ScNi2In (Fm-3m) was studied in LDA, where its volume equals 14.2 Å³/atom.
Within PBEsol, Sr2GaTaO6 (I4/m) is found to have a lattice constant a of 5.549 Å, a lattice constant c of 7.935 Å, a density of 7.093 g/cm³, a mean distance to the nearest neighbour of 2.106 Å, a shortest distance from O to its first shell of neighbours of 1.979 Å and a longest distance from O to its first shell of neighbours of 1.986 Å. In the lab, Sr2GaTaO6 (I4/m) shows a = 5.575, c = 7.895 Å (298 K, diffraction).
Within r2SCAN, LaVF6 (Cmme) is found to have a net magnetic moment of 0.25 μB/atom.
Within HSE06+D3(BJ), SnC (P63mc) (starting from P63mc structure 2) is found to have a calculated band gap of 1.48 eV.
GeSiN2O (Cc) ((001) biaxial strain, ε = +1.5%) was studied in LDA, where its calculated smallest direct gap equals 3.471 eV.
Within LDA, rock-salt LiCl is found to have a volume of 15.3 Å³/atom. Experiment gives it a volume of 17.00 Å³/atom (diffraction).
cubic perovskite SrZrO3 (external pressure of 3 GPa) was studied in rigid-ion Morse (force field), where its volume equals 14.2 Å³/atom. In the lab, SrZrO3 (Pnma) at ambient pressure shows a volume of 13.79 Å³/atom (diffraction).
Hf3ZrO8 (P-4m2) was studied in revPBE (remark: doubtful), where its hole mass (harmonic mean over directions) equals 1.245 m_e.
Au5Ag (P2/m) ((001) biaxial strain, ε = +1.2%) was studied in PBE, where its lattice constant a equals 5.124 Å, its lattice constant b equals 2.995 Å, its lattice constant c equals 7.072 Å, its density equals 16.72 g/cm³, its mean distance to the nearest neighbour equals 2.898 Å and its shortest distance from Ag to its first shell of neighbours equals 2.892 Å.
MoCoB (Pnma) was studied in LAK, where its density of states within about 0.4 eV of the Fermi level equals 0.464 states/eV per atom.
HfZrGe2O8 (I-4m2) was studied in r2SCAN (remark: doubtful: it includes the strain energy of another functional's geometry), where its formation energy equals -2.85 eV/atom.
Mg3Zn2O5 (Immm) was studied in MACE-MPA-0 (machine-learned potential), where its volume equals 9.9 Å³/atom.
NbAl12 (Im-3) was studied in SevenNet-0 (machine-learned potential), where its volume equals 16.9 Å³/atom.
TaNb2N3 (Cm) (+1.5% uniaxial strain parallel to [010]) was studied in PBEsol, where its density of states within about 0.2 eV of the Fermi level equals 0.087 states/eV per atom, its energy relative to the unstrained cell equals 3.448 meV/atom and its uniaxial stress, positive in tension equals 7.356 GPa.
La3Pb7 (Cmmm) was studied in PBEsol, where its volume equals 29.5 Å³/atom.
Zn3S2Te (P3m1) was studied in PBE (remark: without LO-TO splitting), where its highest zone-center phonon frequency equals 314 cm-1.